Simulation summary

With GGA-PBE, we obtain for lead hafnium oxide (PbHfO$_3$) (space group Pnma) a volume per atom of 14 A^3/atom. In experiments on PbHfO3 (Pbam), the volume is 14.12 Å³/atom (diffraction).